Within DFT-LDA, Al3GaSb4(11-20) (space group R3m, #160) (4.4 Å film) (remark: doubtful: it includes the strain energy of another functional's geometry) is found to have an E_surf of 0.61 J/m2.
Within DFT (PBEsol), a magnesium dopant on an indium site (Mg_In) in fluorite-type In2Pt (12.5% Mg) (remark: doubtful: the k-mesh, or the interpolation on it, may be too coarse) is found to have an electronic density of states near the Fermi level (within about 0.4 eV) of 0.354 states/eV per atom.
AlMg(001) (space group P2/m, #10) (15.1 Å film) was studied in DFT (PBEsol), where its mean NN distance equals 2.875 Å, its film thickness (nucleus to nucleus) equals 12.84 Å and its shortest nearest-neighbor distance equals 2.775 Å.
In2Ba3O6 (space group I4/mmm, #139) was studied in rev-vdW-DF2, where its calculated bandgap equals 0.88 eV. In experiments on it, the band gap is 2.8 eV (tetragonal, powder).
Within DFT (r2SCAN), Zn6CdMgO8 (space group Cm, #8) is found to have a volumetric mass density of 5.508 g cm⁻³, a mean NN distance of 1.983 Å, a unit cell dimension a of 10.55 Å, a b-axis lattice constant of 6.580 Å, a cell length c of 7.754 Å and a conventional unit-cell parameter β of 132.6 deg.
Within GFN1-xTB (tight binding), WNbSSe3 (space group P3m1, #156) is found to have an electronic density of states near the Fermi level (within about 0.4 eV) of 0.560 states/eV per atom.
Within revTPSS, Al5Ni2Co2Ir (space group R3m, #160) (remark: doubtful: it includes the strain energy of another functional's geometry) is found to have a formation energy of -0.67 eV atom⁻¹.
Within DFT (PBEsol), a lead dopant on a vanadium site (Pb_V) in VTaTi2Si4 (space group Pmm2, #25) (1 in 4) is found to have an electronic density of states near the Fermi level (within about 0.4 eV) of 0.606 states/eV per atom.
Within DFT-LDA, orthorhombic RhLaO3(100) (5.7 Å film) is found to have an E_surf of 1.56 J/m2.
The (0001) surface of quartz (SiO2) (space group P3221, #154) (9.1 Å film) was studied in HSE06@PBE, where its ionisation energy equals 9.76 eV. Measurements on SiO2 (amorphous) find an ionisation energy of 9.4 eV.
Within DFT (PBEsol), Te2GeO6 (space group P21/c, #14) is found to have a V/N of 14.8 Å³ per atom. When Te2GeO6 (P21/c) is measured, the volume is 14.81 Å³/atom (293 K, diffraction).
A neutral yttrium monovacancy (V_Y) in Sc2YN3 (space group P2/m, #10) (24-atom cell) was studied in DFT (PBEsol) (remark: doubtful: the moment doesn't fit the electron count, so bands are partly filled on this k-mesh), where its cell spin magnetic moment equals 1.492 Bohr magnetons and its largest local magnetic moment (spin contribution) equals 0.281 Bohr magnetons.
A neutral strontium monovacancy (V_Sr) in ZrSrN2 (space group R-3m, #166) (28-atom cell) was studied in revPBE (remark: doubtful: the moment doesn't fit the electron count, so bands are partly filled on this k-mesh), where its cell spin magnetic moment equals 1.474 Bohr magnetons and its largest local magnetic moment (spin contribution) equals 0.125 Bohr magnetons.
Within DFT (PBEsol), TaTiO4 (space group I-4m2, #119) (remark: doubtful: it includes the strain energy of another functional's geometry) is found to have a formation energy of -2.93 eV atom⁻¹.
Within DFT (r2SCAN), VHfSe4(001) (space group P21/c, #14) (8.9 Å film) is found to have a net magnetic moment μ of 0.17 μ_B/atom.
Within MACE-MPA-0 (machine-learned potential), AlGaIn2Sb4 (space group P3m1, #156) is found to have an incompressibility of 44 GPa.